Calculated properties

Q: What does GGA-PBEsol give for ScPb2TaO6 (P4/mmm) (started as P4/mmm)?
A: The formation enthalpy is -2.4 eV per atom.

Task: estimate the GGA-PBE result for Ba4As3 (I-43d, #220) (-3% strain applied along the [001] axis).
Answer: mean density of states in a window of roughly ±0.4 eV centred on EF 0.641 states/eV per atom

Q: What does GGA-PBEsol give for AlGa2P3 (I-4m2, #119)?
A: The hole effective mass (harmonic mean over directions) is 0.252 m_0.

Task: estimate the GGA-PBEsol result for alpha-Li3Sb.
Answer: formation enthalpy -0.6 eV per atom

Q: What does rev-vdW-DF2 give for FeSbSe4 (P-6m2, #187)?
A: The mean atomic volume is 22 Å^3/atom.

Q: What does GFN1-xTB (tight binding) give for zinc-blende SiGe (-2% strain applied along the [111] axis)?
A: The theoretical smallest direct gap is 1.752 eV.

Q: What does HSE06@PBE give for CaZrO3 (R-3)?
A: The theoretical energy band gap is 6.8 eV.

Task: estimate the GGA-PBE result for In2Ga5As7 (R3m, #160).
Answer: a-axis length 4.157 Å, c-axis length 71.35 Å, ρ 5.144 g/cm³, mean nearest-neighbour (NN) spacing 2.511 Å, shortest bond length from Ga to its first coordination sphere 2.481 Å and longest Ga–X distance (X = first-shell neighbor) 2.529 Å

Q: What does GGA-PBE give for Ta3Hf4VSi8 (Pmm2, #25)?
A: The ρ is 9.539 g/cm³, the mean nearest-neighbour (NN) spacing is 2.623 Å, the a-axis length is 3.604 Å, the b-axis length is 7.608 Å, the c-axis length is 9.730 Å and the mean V-site bond distance (CN = 10) is 2.733 Å.

Task: estimate the LAK result for Ruddlesden–Popper Li2SrTa2O7 (I4/mmm, #139).
Answer: CBM effective mass 0.47 m_0

Task: estimate the GGA-PBEsol result for Na2YS2F (Cmmm, #65).
Answer: CBM effective mass 0.40 m_0

Task: estimate the r2SCAN meta-GGA result for GaAl2AsSb2 (P3m1) (-2.25% biaxial strain in the (0001) plane).
Answer: mean atomic volume 26 Å^3/atom

Task: estimate the PET-OMAD-S (machine-learned potential) result for LuNbO4 (P2/c, #13).
Answer: mean atomic volume 12 Å^3/atom

Q: What does GFN1-xTB (tight binding) give for NiSi2 (Fm-3m) (at 4 GPa)?
A: The mean atomic volume is 14 Å^3/atom.
Experimentally, NiSi2 (Fm-3m) at ambient pressure has a volume of 13.17 Å³/atom (diffraction).

Q: What does GGA-PBEsol give for Al2S3 (Cc, #9)?
A: The ρ is 2.348 g/cm³, the mean nearest-neighbour (NN) spacing is 2.226 Å, the a-axis length is 11.16 Å, the b-axis length is 6.406 Å, the c-axis length is 6.976 Å and the conventional unit cell angle β is 121.6 degrees.
In the lab, Al2S3 (wurtzite) shows a density of 2550 kg/m³, or 2.55 g/cm³.

Task: estimate the MACE-MPA-0 (machine-learned potential) result for Mg3FeSi2O8 (Pmc2_1, #26) ((001)-plane biaxial strain: -1%).
Answer: E_strained − E_unstrained 1.720 meV/atom and average in-plane stress (tensile positive) -2.527 GPa

Task: estimate the GGA-PBE result for La3Mn2Sn7 (P2/m, #10).
Answer: net magnetization 0.0 μ_B/atom

Task: estimate the GGA-PBE result for LuNi2Ga2C (I4/mmm).
Answer: mean density of states in a window of roughly ±0.2 eV centred on EF 0.461 states/eV per atom, Drude ħω_p (rms average over x, y and z) 4.089 eV, intraband plasma energy for polarisation parallel to the basal plane 3.934 eV, c-axis Drude plasma frequency 4.381 eV, ⟨ρλ⟩ (orientational average) 14.12 10⁻¹⁶ Ω m² and ρ0λ within the basal plane 15.83 10⁻¹⁶ Ω m²

Q: What does r2SCAN meta-GGA give for TiNbN2 (P4/mmm) (remark: doubtful)?
A: The mean Fermi speed is 7.852 10⁵ m/s.

Task: estimate the r2SCAN meta-GGA result for RuCu2Al6 (I4/mmm, #139) (1.5 GPa).
Answer: mean density of states in a window of roughly ±0.2 eV centred on EF 0.405 states/eV per atom

Task: estimate the DFT-LDA result for Y2HfSiO7 (Cm, #8) (-0.5% strain applied along the [001] axis).
Answer: CBM effective mass 0.48 m_0

Q: What does PBE+D3(BJ) give for W2Mo2S7Te (P3m1) (+2.25% biaxial strain in the (0001) plane)?
A: The a-axis length is 3.262 Å, the c-axis length is 24.45 Å, the ρ is 6.718 g/cm³, the mean nearest-neighbour (NN) spacing is 2.448 Å, the shortest bond length from W to its first coordination sphere is 2.431 Å and the longest W–X distance (X = first-shell neighbor) is 2.432 Å.

Task: estimate the GGA-PBE result for c-HfO2 (8 GPa) (remark: without LO-TO splitting).
Answer: top zone-centre optical mode 598 1/cm
As measured, HfO2 (monoclinic, P21/c) at ambient pressure has a highest zone-centre phonon of 774 cm⁻¹ (highest Raman-active mode, Raman spectroscopy).

Task: estimate the TPSS result for Ag3Zn (Pm-3m).
Answer: theoretical energy band gap 0.0 eV